First-principles data

Crystal, Space group, Functional, Volume [Å³/atom], experiment
NaGaO2, I-42d, SevenNet-0 (machine-learned potential), 13.5, NaGaO2 (Pna21): volume = 13.12 Å³/atom (diffraction)
Mg₂In₅Bi, Pbam, DFT-PBEsol, 24.9, -